Calculated properties

NaCl-type rubidium iodide, at 3 GPa / DFT (r2SCAN) / cell volume per atom: 43 Å³ per atom [experimental value: RbI (Fm-3m) at ambient pressure: volume 49.21 Å³/atom (diffraction)]
HfMoSi4Ti2 in Pmm2, at 2 GPa / LAK (remark: doubtful) / electronic density of states near the Fermi level (within about 0.2 eV): 0.506 states/eV per atom